Relaxed structures from a DFT study of Nb on Zr's site in ZrO2 (Pca21)

They can include metastable forms and reference structures, such as a clean host or a free molecule. Learned potentials proposed many of the starting structures, and made any amorphous part.

A periodic cell (NbO64Zr31, charge -2, atomic moments summing to 2.4 μB), relaxed in r2SCAN with forces of up to 0.14 eV/Å left:
96
Lattice="10.5722 0 0 5.2861 -10.1442 0 5.2861 0 -10.1948" pbc="T T T"
Zr 16.023 -3.893 -10.191
Nb 10.98 -8.861 -9.996
O 14.621 -9.961 -8.941
O 19.893 -9.949 -8.924
O 11.973 -5.275 -8.899
O 17.271 -5.276 -8.916
O 9.334 -4.864 -8.922
O 14.626 -4.87 -8.913
O 11.971 -0.195 -8.929
O 6.693 -0.305 -8.838
O 16.546 -7.969 -8.359
O 13.903 -7.246 -8.377
O 11.276 -2.889 -8.363
O 8.635 -2.2 -8.365
O 13.911 -2.193 -8.352
O 8.604 -7.226 -8.331
O 5.969 -2.913 -8.341
O 11.207 -7.995 -8.048
Zr 18.35 -8.973 -7.683
Zr 15.685 -6.253 -7.662
Zr 7.746 -3.888 -7.657
Zr 5.1 -1.164 -7.664
Zr 10.393 -1.181 -7.671
Zr 13.024 -8.958 -7.637
Zr 10.376 -6.225 -7.607
Zr 13.046 -3.892 -7.645
O 14.447 -9.971 -6.389
O 9.152 -9.944 -6.371
O 6.489 -5.269 -6.361
O 9.129 -4.87 -6.354
O 14.43 -4.878 -6.364
O 11.803 -0.203 -6.394
O 11.79 -5.253 -6.341
O 6.5 -0.207 -6.33
O 7.233 -7.965 -5.832
O 15.143 -7.261 -5.843
O 7.222 -2.89 -5.809
O 12.506 -2.884 -5.81
O 4.571 -2.189 -5.806
O 9.867 -2.189 -5.832
O 12.54 -7.976 -5.724
O 9.862 -7.222 -5.743
Zr 16.024 -8.966 -5.143
Zr 10.742 -8.942 -5.1
Zr 8.074 -6.26 -5.085
Zr 13.386 -6.248 -5.08
Zr 5.445 -3.888 -5.092
Zr 10.726 -3.873 -5.074
Zr 8.091 -1.178 -5.104
Zr 13.379 -1.177 -5.109
O 11.974 -0.188 -3.853
O 9.352 -9.957 -3.836
O 14.641 -9.938 -3.849
O 11.998 -5.25 -3.807
O 6.724 -5.236 -3.807
O 9.356 -4.878 -3.811
O 14.648 -4.886 -3.809
O 6.712 -0.192 -3.803
O 5.987 -7.933 -3.35
O 8.636 -7.253 -3.272
O 13.909 -7.246 -3.254
O 5.982 -2.866 -3.27
O 11.27 -2.874 -3.254
O 3.337 -2.18 -3.27
O 8.64 -2.198 -3.3
O 11.257 -7.962 -3.241
Zr 7.737 -8.963 -2.584
Zr 10.405 -6.253 -2.552
Zr 5.114 -1.163 -2.553
Zr 13.057 -8.964 -2.546
Zr 5.122 -6.287 -2.506
Zr 7.764 -3.867 -2.548
Zr 13.044 -3.877 -2.538
Zr 10.405 -1.135 -2.523
O 14.333 -10.059 -1.351
O 9.145 -9.923 -1.288
O 11.791 -5.262 -1.271
O 6.492 -5.218 -1.26
O 3.857 -4.859 -1.269
O 9.14 -4.871 -1.273
O 1.27 -0.239 -1.302
O 6.459 -0.175 -1.264
O 7.276 -7.862 -0.878
O 12.51 -7.971 -0.702
O 4.576 -7.233 -0.734
O 9.888 -7.225 -0.704
O 1.936 -2.895 -0.7
O 7.206 -2.862 -0.726
O 4.561 -2.176 -0.727
O 9.864 -2.204 -0.711
Zr 10.713 -8.951 -0.012
Zr 13.41 -6.273 -0.011
Zr 8.075 -6.238 -0.009
Zr 5.43 -3.871 -0.003
Zr 8.093 -1.158 -0.006
Zr 2.782 -1.144 -0.021

A periodic cell (NbO128Zr63, charge -3, atomic moments summing to 1.6 μB), relaxed in r2SCAN:
192
Lattice="0 10.1442 10.1948 0 10.1442 -10.1948 -10.5722 10.1442 0" pbc="T T T"
O -1.22 10.37 -8.965
O -3.877 15.043 -8.929
O -6.504 15.422 -8.931
O -9.182 19.994 -8.872
O -7.212 18.104 -8.373
O -1.979 13.094 -8.305
Zr -0.182 9.011 -7.685
Zr -2.767 11.326 -7.698
Zr -5.442 14.046 -7.678
Zr -8.097 16.435 -7.647
O -1.411 10.351 -6.381
O -4.07 15.036 -6.377
O -6.712 15.406 -6.381
O -9.331 20.076 -6.349
O -5.976 13.031 -5.869
O -0.707 7.959 -5.809
O -3.326 12.333 -5.805
O -8.621 17.4 -5.805
O -3.355 17.413 -5.841
O -5.994 18.101 -5.828
O -0.703 13.108 -5.68
O -8.576 22.456 -5.667
Zr -2.461 8.976 -5.112
Zr -5.109 11.35 -5.123
Zr -7.767 14.035 -5.117
Zr -2.495 14.044 -5.082
Zr -10.406 16.403 -5.07
Zr -5.127 16.404 -5.108
Zr -7.769 19.126 -5.119
Zr -10.381 21.504 -5.137
O -6.489 10.315 -3.873
O -1.166 5.225 -3.793
O -3.851 9.968 -3.835
O -1.213 10.357 -3.841
O -9.091 15.036 -3.796
O -3.868 15.048 -3.811
O -6.489 15.403 -3.831
O -1.217 15.421 -3.812
O -9.153 20.112 -3.823
O -3.868 20.098 -3.837
O -6.512 20.498 -3.83
O -9.138 25.193 -3.799
O -7.16 12.991 -3.379
O -1.93 7.962 -3.281
O -4.577 12.341 -3.269
O -9.862 17.427 -3.272
O -4.585 17.421 -3.286
O -7.23 18.111 -3.271
O -1.929 18.083 -3.327
O -1.964 13.067 -3.219
O -9.893 22.475 -3.227
O -7.235 23.214 -3.223
Zr -8.122 11.318 -2.658
Zr -2.771 6.245 -2.552
Zr -5.447 8.972 -2.575
Zr -0.157 8.981 -2.576
Zr -2.809 11.342 -2.568
Zr -0.165 14.052 -2.555
Zr -2.807 16.427 -2.55
Zr -5.466 19.114 -2.564
Zr -8.103 21.494 -2.571
Zr -5.486 14.044 -2.538
Zr -8.079 16.394 -2.518
Zr -0.07 3.767 -2.437
O -1.557 20.347 -1.4
O -1.439 5.268 -1.258
O -4.062 9.959 -1.289
O -6.697 10.399 -1.323
O -1.429 10.351 -1.291
O -4.075 15.02 -1.266
O -6.705 15.399 -1.283
O -1.432 15.419 -1.269
O -9.365 20.122 -1.288
O -4.136 20.123 -1.277
O -6.738 20.493 -1.283
O -9.361 25.192 -1.26
O -8.797 12.614 -1.208
O -9.389 15.134 -1.246
O -5.999 7.988 -0.75
O -0.705 2.906 -0.653
O -3.349 7.276 -0.734
O -0.712 7.978 -0.737
O -3.359 12.341 -0.72
O -6.039 13.018 -0.674
O -0.709 13.049 -0.717
O -8.647 17.447 -0.713
O -3.368 17.418 -0.743
O -6.005 18.103 -0.728
O -0.709 18.091 -0.733
O -8.634 22.493 -0.72
O -3.357 22.477 -0.728
O -5.99 23.199 -0.726
O -8.639 27.583 -0.72
Zr -2.455 3.871 -0.002
Zr -5.131 6.282 -0.021
Zr -2.481 8.976 -0.025
Zr -7.783 9.064 -0.027
Zr -5.125 11.325 -0.021
Zr -2.485 14.05 -0.017
Zr -10.43 16.416 0.001
Zr -5.151 16.386 -0.018
Zr -7.769 19.118 -0.015
Zr -2.474 19.141 -0.023
Zr -10.412 21.489 -0.026
Zr -5.133 21.493 -0.017
Zr -7.767 24.203 -0.017
Zr -10.401 26.577 0.008
Zr -7.848 13.859 0.132
Nb -9.954 11.544 0.231
O -1.217 10.346 1.248
O -9.152 20.116 1.245
O -1.244 5.295 1.281
O -3.851 9.973 1.263
O -6.474 10.322 1.257
O -9.193 15.02 1.322
O -3.86 15.044 1.274
O -6.514 15.427 1.287
O -1.223 15.413 1.277
O -3.87 20.105 1.261
O -6.499 20.482 1.26
O -9.136 25.176 1.286
O -4.571 7.277 1.804
O -1.935 7.963 1.801
O -4.601 12.343 1.838
O -1.944 13.039 1.802
O -9.852 17.416 1.828
O -4.582 17.407 1.825
O -7.226 18.117 1.836
O -1.933 18.105 1.82
O -9.869 22.488 1.806
O -4.573 22.481 1.815
O -7.209 23.177 1.789
O -9.884 27.532 1.853
O -7.236 13.142 2.041
O -10.027 12.219 2.294
Zr -2.812 6.256 2.524
Zr -5.45 8.971 2.538
Zr -0.166 8.963 2.509
Zr -2.812 11.348 2.531
Zr -8.125 11.361 2.528
Zr -0.161 14.051 2.533
Zr -8.085 16.392 2.538
Zr -2.798 16.414 2.544
Zr -5.434 19.115 2.527
Zr -8.081 21.482 2.506
Zr -0.194 3.917 2.601
Zr -5.432 14.069 2.568
O -1.432 5.283 3.836
O -4.054 9.966 3.809
O -6.672 10.338 3.812
O -1.428 10.32 3.776
O -4.045 15.05 3.839
O -1.422 15.413 3.835
O -6.686 15.45 3.841
O -9.334 20.089 3.768
O -4.051 20.115 3.806
O -6.698 20.49 3.793
O -9.369 25.173 3.842
O -9.339 15.04 3.858
O -0.697 7.961 4.342
O -0.727 13.011 4.304
O -8.621 22.485 4.296
O -3.333 12.337 4.377
O -5.943 13.082 4.445
O -8.626 17.406 4.377
O -3.345 17.428 4.366
O -5.971 18.117 4.368
Zr -10.414 21.458 5.004
Zr -2.477 8.963 5.075
Zr -5.123 11.336 5.077
Zr -2.44 14.034 5.119
Zr -7.746 14.054 5.108
Zr -10.407 16.424 5.115
Zr -5.106 16.415 5.098
Zr -7.751 19.108 5.051
O -1.213 10.342 6.31
O -9.162 20.084 6.306
O -3.834 15.042 6.375
O -6.486 15.427 6.383
O -9.863 22.49 6.706
O -4.594 12.344 6.92
O -1.914 13.02 6.941
O -9.872 17.425 6.931
O -4.568 17.417 6.922
O -7.219 18.112 6.9
Zr -2.807 11.321 7.631
Zr -5.44 14.047 7.637
Zr -0.169 9.024 7.662
Zr -8.103 16.44 7.658
O -4.072 15.049 8.914
O -6.713 15.43 8.922
O -9.325 20.145 8.877

A periodic cell (NbO128Zr63, charge -2, atomic moments summing to 0.8 μB), relaxed in r2SCAN with forces of up to 0.13 eV/Å left:
192
Lattice="0 10.1442 10.1948 0 10.1442 -10.1948 -10.5722 10.1442 0" pbc="T T T"
O -1.226 10.391 -8.972
O -3.875 15.043 -8.928
O -6.505 15.42 -8.929
O -9.2 20.013 -8.881
O -7.219 18.106 -8.377
O -1.981 13.094 -8.306
Zr -0.185 9.01 -7.69
Zr -2.778 11.327 -7.69
Zr -5.446 14.042 -7.673
Zr -8.101 16.43 -7.646
O -1.413 10.348 -6.385
O -4.073 15.038 -6.376
O -6.714 15.408 -6.38
O -9.34 20.089 -6.36
O -5.982 13.031 -5.868
O -0.708 7.956 -5.816
O -3.333 12.335 -5.811
O -8.624 17.401 -5.808
O -3.355 17.416 -5.836
O -5.994 18.103 -5.831
O -0.707 13.082 -5.73
O -8.608 22.476 -5.742
Zr -2.464 8.972 -5.115
Zr -5.112 11.347 -5.125
Zr -7.77 14.035 -5.12
Zr -2.493 14.038 -5.085
Zr -10.409 16.405 -5.073
Zr -5.127 16.406 -5.107
Zr -7.774 19.126 -5.124
Zr -10.386 21.49 -5.128
O -6.487 10.314 -3.866
O -1.165 5.226 -3.79
O -3.852 9.964 -3.833
O -1.215 10.347 -3.837
O -9.1 15.024 -3.792
O -3.865 15.045 -3.812
O -6.49 15.409 -3.829
O -1.214 15.416 -3.811
O -9.149 20.113 -3.825
O -3.867 20.097 -3.838
O -6.511 20.494 -3.834
O -9.139 25.191 -3.805
O -7.162 12.994 -3.38
O -1.93 7.952 -3.284
O -4.575 12.341 -3.276
O -9.859 17.425 -3.274
O -4.578 17.422 -3.285
O -7.226 18.11 -3.278
O -1.913 18.091 -3.313
O -1.953 13.054 -3.238
O -9.883 22.48 -3.249
O -7.233 23.201 -3.248
Zr -8.106 11.326 -2.655
Zr -5.444 8.964 -2.575
Zr -0.157 8.976 -2.573
Zr -2.807 11.34 -2.568
Zr -0.165 14.047 -2.552
Zr -2.804 16.427 -2.55
Zr -5.463 19.115 -2.567
Zr -8.102 21.489 -2.566
Zr -0.061 3.785 -2.458
Zr -2.771 6.237 -2.544
Zr -5.477 14.042 -2.548
Zr -8.085 16.398 -2.524
O -1.533 20.373 -1.389
O -1.44 5.236 -1.251
O -4.064 9.957 -1.287
O -1.43 10.344 -1.288
O -6.706 10.379 -1.315
O -4.08 15.027 -1.268
O -6.722 15.381 -1.279
O -1.433 15.419 -1.267
O -9.367 20.121 -1.284
O -4.125 20.123 -1.28
O -6.734 20.488 -1.283
O -9.362 25.198 -1.262
O -8.81 12.621 -1.202
O -9.389 15.134 -1.25
O -3.348 7.269 -0.731
O -5.999 7.982 -0.742
O -0.718 7.966 -0.742
O -3.364 12.343 -0.728
O -6.048 13.002 -0.702
O -0.711 13.045 -0.723
O -8.648 17.445 -0.713
O -3.363 17.421 -0.742
O -6.008 18.096 -0.737
O -0.701 18.104 -0.729
O -8.638 22.495 -0.726
O -3.349 22.478 -0.729
O -5.994 23.193 -0.734
O -8.64 27.591 -0.727
O -0.679 2.879 -0.613
Zr -2.473 3.872 0.008
Zr -5.13 6.276 -0.021
Zr -7.77 9.029 -0.02
Zr -2.484 8.972 -0.021
Zr -5.123 11.323 -0.021
Zr -2.486 14.046 -0.015
Zr -10.433 16.411 0
Zr -5.145 16.393 -0.014
Zr -7.773 19.117 -0.013
Zr -2.473 19.147 -0.026
Zr -10.414 21.488 -0.022
Zr -5.133 21.49 -0.019
Zr -7.769 24.198 -0.014
Zr -10.409 26.574 0.009
Zr -7.826 13.904 0.075
Nb -10.054 11.523 0.16
O -1.24 5.292 1.295
O -3.855 9.971 1.265
O -6.486 10.323 1.255
O -1.218 10.341 1.252
O -9.192 14.999 1.306
O -3.86 15.042 1.274
O -6.518 15.43 1.278
O -1.223 15.414 1.28
O -9.153 20.113 1.254
O -3.872 20.105 1.26
O -6.5 20.48 1.26
O -9.141 25.178 1.283
O -4.574 7.273 1.809
O -1.934 7.961 1.803
O -4.596 12.343 1.827
O -1.943 13.037 1.8
O -9.855 17.407 1.824
O -4.582 17.408 1.821
O -7.227 18.115 1.834
O -1.936 18.116 1.817
O -9.869 22.486 1.808
O -4.572 22.485 1.808
O -7.212 23.176 1.791
O -9.883 27.535 1.846
O -7.231 13.117 1.957
O -9.995 12.25 2.124
Zr -2.811 6.261 2.531
Zr -5.451 8.97 2.538
Zr -0.165 8.96 2.515
Zr -8.115 11.347 2.496
Zr -2.809 11.347 2.531
Zr -0.163 14.044 2.537
Zr -8.089 16.389 2.534
Zr -2.8 16.416 2.543
Zr -5.437 19.113 2.532
Zr -8.082 21.482 2.513
Zr -0.201 3.925 2.598
Zr -5.442 14.065 2.555
O -1.435 5.281 3.843
O -4.059 9.967 3.809
O -6.684 10.338 3.807
O -1.428 10.32 3.781
O -9.355 15.045 3.85
O -4.053 15.045 3.835
O -6.699 15.435 3.833
O -1.428 15.41 3.838
O -9.337 20.087 3.786
O -4.054 20.115 3.807
O -6.702 20.485 3.797
O -9.37 25.176 3.839
O -0.7 7.961 4.344
O -0.728 13.009 4.311
O -8.625 22.482 4.305
O -3.337 12.338 4.376
O -5.963 13.066 4.413
O -8.626 17.405 4.376
O -3.349 17.424 4.363
O -5.976 18.111 4.369
Zr -10.417 21.461 5.015
Zr -2.473 8.966 5.079
Zr -5.125 11.338 5.076
Zr -7.757 14.045 5.097
Zr -2.443 14.028 5.121
Zr -10.409 16.428 5.115
Zr -5.111 16.411 5.096
Zr -7.751 19.102 5.058
O -1.21 10.337 6.317
O -9.156 20.077 6.341
O -3.833 15.04 6.375
O -6.488 15.419 6.378
O -9.866 22.485 6.723
O -4.59 12.347 6.911
O -9.869 17.425 6.936
O -4.564 17.41 6.922
O -7.215 18.106 6.902
O -1.907 13.022 6.957
Zr -2.806 11.32 7.625
Zr -5.441 14.044 7.634
Zr -8.097 16.431 7.649
Zr -0.169 9.017 7.671
O -4.077 15.041 8.919
O -6.717 15.426 8.921
O -9.315 20.205 8.938

A periodic cell (NbO128Zr63, charge -5), relaxed in r2SCAN:
192
Lattice="0 10.1442 10.1948 0 10.1442 -10.1948 -10.5722 10.1442 0" pbc="T T T"
O -3.867 14.996 -8.979
O -1.324 10.434 -8.939
O -6.519 15.425 -8.935
O -9.227 20.066 -8.916
O -7.231 18.121 -8.357
O -2.098 13.162 -7.936
Zr -0.182 9.068 -7.711
Zr -5.416 14.055 -7.71
Zr -8.097 16.434 -7.656
O -10.097 22.154 -7.696
Zr -2.826 11.296 -7.614
O -1.415 10.322 -6.351
O -4.049 15.019 -6.394
O -6.695 15.397 -6.397
O -9.29 20.001 -6.347
O -5.96 13.036 -5.858
O -0.697 7.962 -5.81
O -8.594 17.371 -5.791
O -3.343 17.398 -5.837
O -5.983 18.084 -5.828
O -3.324 12.269 -5.671
O -0.643 13.118 -5.572
O -8.531 22.401 -5.611
Zr -10.366 21.478 -5.151
Zr -2.463 8.951 -5.079
Zr -5.134 11.351 -5.079
Zr -7.754 14.022 -5.131
Zr -2.458 14.031 -5.12
Zr -10.392 16.422 -5.101
Zr -5.106 16.384 -5.116
Zr -7.746 19.107 -5.107
O -1.179 5.249 -3.818
O -3.854 9.952 -3.811
O -6.495 10.292 -3.849
O -1.205 10.341 -3.828
O -9.092 15.042 -3.827
O -3.865 15.026 -3.831
O -6.491 15.395 -3.843
O -1.225 15.41 -3.817
O -9.143 20.093 -3.821
O -3.824 20.126 -3.801
O -6.49 20.478 -3.816
O -9.145 25.169 -3.806
O -7.172 12.987 -3.374
O -1.938 7.937 -3.261
O -9.859 17.415 -3.281
O -4.581 17.419 -3.294
O -7.221 18.101 -3.253
O -1.93 18.06 -3.322
O -4.613 12.307 -3.196
O -1.986 13.07 -3.188
O -9.903 22.44 -3.2
O -7.246 23.206 -3.211
Zr -0.095 3.827 -2.578
Zr -5.45 8.95 -2.55
Zr -0.162 8.955 -2.571
Zr -8.154 11.319 -2.624
Zr -2.817 11.336 -2.56
Zr -0.176 14.031 -2.569
Zr -2.809 16.401 -2.564
Zr -8.106 21.483 -2.575
Zr -2.78 6.19 -2.502
Zr -5.517 14.034 -2.512
Zr -8.072 16.376 -2.517
Zr -5.443 19.112 -2.542
O -1.598 20.253 -1.401
O -4.07 9.949 -1.27
O -1.434 10.332 -1.279
O -6.714 10.379 -1.304
O -4.07 14.999 -1.273
O -9.403 15.084 -1.275
O -6.675 15.444 -1.295
O -1.437 15.41 -1.275
O -9.37 20.104 -1.286
O -4.148 20.132 -1.253
O -6.747 20.487 -1.279
O -9.383 25.175 -1.265
O -1.417 5.153 -1.234
O -0.772 2.56 -1.103
O -8.793 12.502 -1.134
O -3.341 7.272 -0.725
O -0.715 7.945 -0.737
O -6.011 7.967 -0.741
O -3.365 12.32 -0.693
O -6.078 13.012 -0.657
O -0.711 13.039 -0.71
O -8.647 17.434 -0.729
O -3.38 17.406 -0.749
O -5.998 18.112 -0.709
O -0.714 18.076 -0.697
O -8.634 22.474 -0.718
O -5.984 23.202 -0.71
O -8.635 27.559 -0.702
O -3.332 22.456 -0.628
Zr -5.128 6.246 -0.025
Zr -2.484 8.959 -0.012
Zr -7.821 9.056 -0.033
Zr -5.158 11.329 -0.024
Zr -2.49 14.038 -0.026
Zr -10.412 16.384 0.006
Zr -5.168 16.36 -0.021
Zr -7.776 19.11 -0.018
Zr -2.515 19.123 -0.005
Zr -10.416 21.474 -0.03
Zr -5.137 21.497 0.001
Zr -7.782 24.189 -0.02
Zr -10.406 26.57 0.009
Zr -2.072 3.614 0.168
Zr -7.977 13.775 0.238
Nb -10.149 11.787 0.366
O -9.16 20.118 1.242
O -1.22 5.291 1.308
O -3.866 9.957 1.276
O -6.502 10.317 1.261
O -1.226 10.341 1.258
O -3.857 15.038 1.263
O -9.143 15.146 1.334
O -6.494 15.421 1.312
O -1.227 15.409 1.265
O -3.917 20.074 1.285
O -6.523 20.487 1.263
O -9.143 25.179 1.279
O -4.57 7.254 1.816
O -1.942 7.947 1.81
O -4.627 12.33 1.84
O -1.955 13.036 1.806
O -4.578 17.407 1.826
O -9.84 17.453 1.825
O -7.219 18.126 1.828
O -1.923 18.121 1.825
O -9.869 22.489 1.788
O -7.209 23.182 1.791
O -4.608 22.433 1.873
O -9.88 27.556 1.856
O -7.275 13.155 2.156
Zr -2.804 6.192 2.49
Zr -5.448 8.958 2.537
Zr -0.179 8.95 2.522
Zr -2.824 11.336 2.531
Zr -0.159 14.045 2.522
Zr -2.8 16.425 2.523
Zr -5.447 19.116 2.527
Zr -8.083 21.479 2.5
Zr -0.132 3.825 2.572
Zr -8.121 11.33 2.564
Zr -5.435 14.066 2.573
Zr -8.056 16.408 2.56
O -1.387 5.298 3.834
O -4.052 9.951 3.829
O -6.646 10.332 3.831
O -1.443 10.324 3.794
O -4.038 15.057 3.812
O -1.409 15.427 3.808
O -9.339 20.093 3.768
O -4.07 20.101 3.839
O -6.708 20.486 3.804
O -9.359 25.171 3.819
O -9.289 15.014 3.853
O -6.66 15.451 3.858
O -3.349 12.345 4.34
O -0.72 13.014 4.278
O -8.618 22.487 4.271
O -0.684 7.969 4.365
O -8.632 17.405 4.394
O -3.341 17.421 4.353
O -5.982 18.109 4.367
O -5.911 13.09 4.493
Zr -10.417 21.453 5.01
Zr -2.474 8.949 5.102
Zr -5.096 11.33 5.111
Zr -7.735 14.04 5.1
Zr -2.455 14.045 5.06
Zr -10.409 16.392 5.094
Zr -5.1 16.414 5.102
Zr -7.757 19.109 5.071
O -1.183 10.344 6.341
O -3.831 15.037 6.341
O -9.169 20.08 6.305
O -6.497 15.426 6.386
O -9.824 22.528 6.657
O -1.929 13.025 6.798
O -9.884 17.399 6.946
O -4.555 17.422 6.904
O -7.226 18.096 6.908
O -4.57 12.334 6.97
Zr -5.444 14.049 7.636
Zr -0.163 9.002 7.687
Zr -2.741 11.386 7.699
Zr -8.115 16.421 7.652
O -4.18 15.15 8.819
O -6.766 15.404 8.924
O -9.303 20.085 8.864

A periodic cell (NbO128Zr63, charge -4, atomic moments summing to 0.8 μB), relaxed in r2SCAN:
192
Lattice="0 10.1442 10.1948 0 10.1442 -10.1948 -10.5722 10.1442 0" pbc="T T T"
O -1.251 10.377 -8.967
O -3.872 15.028 -8.935
O -6.502 15.42 -8.932
O -9.187 20.018 -8.889
O -7.216 18.103 -8.365
O -1.968 13.074 -8.315
Zr -0.172 9.029 -7.697
Zr -2.775 11.321 -7.692
Zr -5.439 14.043 -7.681
O -10.079 22.154 -7.701
Zr -8.094 16.429 -7.646
O -1.414 10.328 -6.383
O -4.055 15.024 -6.387
O -6.704 15.394 -6.385
O -9.292 20.003 -6.336
O -5.972 13.025 -5.862
O -0.701 7.953 -5.812
O -3.32 12.327 -5.795
O -8.602 17.368 -5.79
O -3.341 17.398 -5.84
O -5.985 18.08 -5.829
O -0.684 13.108 -5.663
O -8.529 22.406 -5.612
Zr -10.37 21.496 -5.178
Zr -2.456 8.971 -5.11
Zr -5.107 11.348 -5.112
Zr -7.765 14.028 -5.114
Zr -2.466 14.045 -5.106
Zr -10.4 16.404 -5.079
Zr -5.113 16.384 -5.108
Zr -7.754 19.102 -5.103
O -6.486 10.308 -3.864
O -1.205 10.357 -3.852
O -1.178 5.232 -3.81
O -3.847 9.963 -3.831
O -9.094 15.034 -3.803
O -3.859 15.04 -3.82
O -6.487 15.387 -3.838
O -1.212 15.416 -3.825
O -9.148 20.099 -3.818
O -3.847 20.105 -3.825
O -6.502 20.482 -3.821
O -9.138 25.18 -3.806
O -7.177 12.989 -3.359
O -1.931 7.961 -3.279
O -4.587 12.331 -3.253
O -9.867 17.422 -3.274
O -4.582 17.419 -3.291
O -7.224 18.096 -3.254
O -1.928 18.07 -3.324
O -1.967 13.068 -3.216
O -9.898 22.463 -3.227
O -7.234 23.216 -3.207
Zr -2.773 6.241 -2.554
Zr -5.446 8.968 -2.565
Zr -0.154 8.981 -2.583
Zr -8.145 11.315 -2.628
Zr -2.809 11.344 -2.571
Zr -0.164 14.04 -2.565
Zr -2.808 16.412 -2.558
Zr -5.458 19.107 -2.55
Zr -8.109 21.492 -2.581
Zr -0.099 3.779 -2.481
Zr -5.506 14.035 -2.513
Zr -8.079 16.377 -2.509
O -1.569 20.309 -1.404
O -1.435 5.255 -1.27
O -4.066 9.959 -1.286
O -1.432 10.35 -1.294
O -6.704 10.385 -1.312
O -4.067 15.005 -1.266
O -6.673 15.446 -1.294
O -1.427 15.415 -1.278
O -9.367 20.121 -1.289
O -4.138 20.122 -1.271
O -6.743 20.497 -1.282
O -9.359 25.183 -1.266
O -9.407 15.102 -1.239
O -8.831 12.542 -1.145
O -0.809 2.782 -0.843
O -3.347 7.274 -0.739
O -5.997 7.98 -0.743
O -0.712 7.976 -0.74
O -3.364 12.338 -0.716
O -6.075 13.013 -0.664
O -0.71 13.045 -0.719
O -8.645 17.447 -0.724
O -3.37 17.407 -0.749
O -5.994 18.12 -0.706
O -0.706 18.078 -0.721
O -8.637 22.491 -0.722
O -3.383 22.482 -0.725
O -5.994 23.201 -0.719
O -8.629 27.564 -0.712
Zr -2.423 3.86 -0.007
Zr -5.124 6.275 -0.02
Zr -2.481 8.973 -0.027
Zr -7.8 9.054 -0.03
Zr -5.144 11.335 -0.023
Zr -2.484 14.048 -0.024
Zr -10.421 16.417 0.008
Zr -5.161 16.37 -0.019
Zr -7.771 19.119 -0.017
Zr -2.483 19.126 -0.022
Zr -10.411 21.486 -0.029
Zr -5.139 21.49 -0.017
Zr -7.766 24.2 -0.023
Zr -10.398 26.567 0.007
Zr -7.958 13.797 0.228
Nb -10.041 11.663 0.355
O -1.222 10.345 1.246
O -9.151 20.125 1.243
O -1.237 5.28 1.251
O -3.855 9.966 1.266
O -6.483 10.316 1.258
O -3.853 15.043 1.271
O -9.149 15.135 1.348
O -6.494 15.422 1.31
O -1.221 15.41 1.269
O -3.881 20.098 1.263
O -6.505 20.491 1.264
O -9.134 25.174 1.283
O -4.567 7.265 1.804
O -1.935 7.954 1.795
O -4.618 12.337 1.838
O -1.95 13.035 1.801
O -4.576 17.411 1.833
O -9.843 17.454 1.826
O -7.218 18.133 1.831
O -1.924 18.106 1.821
O -9.87 22.488 1.801
O -4.577 22.473 1.825
O -7.211 23.178 1.79
O -9.877 27.536 1.854
O -7.273 13.155 2.142
Zr -0.098 3.828 2.517
Zr -2.788 6.233 2.517
Zr -5.444 8.961 2.537
Zr -0.169 8.966 2.511
Zr -2.817 11.341 2.527
Zr -0.16 14.048 2.528
Zr -2.796 16.419 2.537
Zr -5.432 19.12 2.526
Zr -8.08 21.481 2.507
Zr -8.11 11.329 2.57
Zr -5.431 14.068 2.575
Zr -8.053 16.416 2.56
O -1.402 5.278 3.807
O -4.044 9.951 3.814
O -6.645 10.321 3.828
O -1.431 10.322 3.782
O -4.04 15.051 3.831
O -1.416 15.414 3.82
O -9.333 20.088 3.77
O -4.053 20.11 3.814
O -6.698 20.49 3.799
O -9.365 25.163 3.836
O -9.302 15.006 3.853
O -6.664 15.453 3.858
O -0.69 7.956 4.345
O -0.726 13.009 4.292
O -8.62 22.482 4.294
O -3.339 12.335 4.356
O -8.625 17.403 4.393
O -3.342 17.421 4.369
O -5.974 18.113 4.367
O -5.92 13.085 4.475
Zr -10.415 21.455 5.009
Zr -2.468 8.951 5.084
Zr -5.109 11.326 5.089
Zr -7.735 14.042 5.105
Zr -2.447 14.035 5.091
Zr -10.402 16.392 5.087
Zr -5.105 16.412 5.1
Zr -7.749 19.113 5.062
O -1.197 10.333 6.319
O -9.16 20.084 6.307
O -3.837 15.04 6.369
O -6.489 15.422 6.387
O -9.855 22.498 6.699
O -4.592 12.336 6.932
O -1.932 13.015 6.868
O -9.872 17.408 6.932
O -4.568 17.415 6.924
O -7.218 18.107 6.905
Zr -5.438 14.041 7.639
Zr -8.106 16.43 7.649
Zr -0.157 9.009 7.673
Zr -2.785 11.336 7.651
O -4.065 15.043 8.912
O -6.71 15.428 8.922
O -9.31 20.108 8.875
